First-principles data

TM predicts that BeCd₃Se₂Te₂ [Pmm2] has a mean electron mass of 0.12 electron masses.
HSEsol gives LiMoTa₂ [P4/mmm] a density of states within about 0.2 eV of the Fermi level of 0.610 states/eV per atom and a mean Fermi velocity of 4.865 10⁵ m/s.
DFT-PBEsol predicts that ordered AgAlSTe₀.₅Se₀.₅ [P1] (remark: without LO-TO splitting) has a top optical phonon of 419 cm⁻¹.
DFT-PBEsol gives Hf3TiGe2 [Fmm2] an energy of formation of -0.7 eV per atom.
vdW-DF-cx predicts that Hf₂NiRh [P4/mmm] has a lowest optical phonon at the zone centre (negative if imaginary) of 83.89 cm⁻¹.
AM05 gives PdPt2Sb2 [R-3m] a density of states within about 0.2 eV of the Fermi level of 0.385 states/eV per atom, a shear modulus (Hill average) of 27.29 GPa, a Young's modulus (Hill average) of 76.82 GPa, an elastic constant C11 of 164.3 GPa, an elastic constant C12 of 138.8 GPa and an elastic constant C13 of 108.0 GPa.
DFT-PBEsol predicts that ordered Cd₀.₂₅Mg₀.₂₅Zn₀.₅Te [I4̄] has a static permittivity of 11.
rVV10 predicts that ordered WS₁.₅Te₀.₅ [Pm] has a volume of 21 Å³ per atom.
PET-MAD-S 1.6 (machine-learned potential) gives HgGa4As4Se [R3m] (remark: without LO-TO splitting) a top optical phonon of 272 cm⁻¹.
r²SCAN+SOC predicts that MoSi₂Ti₃ [Fmm2] has a density of states within about 0.2 eV of the Fermi level of 0.728 states/eV per atom.
r²SCAN+D3(BJ)-ATM gives K3ScBr6 [C2/m] (remark: doubtful) a mean electron mass of 3.13 electron masses.
CAM-B3LYP gives ordered In₀.₈Ga₀.₂N [R3̄m] (using the Sc₄GaN₅ cell parameters) a computed band gap of 5.0 eV. Measurements on In0.8Ga0.2N (alloy, P63mc) find a band gap of 0.98 eV (film, 10 K, photoluminescence).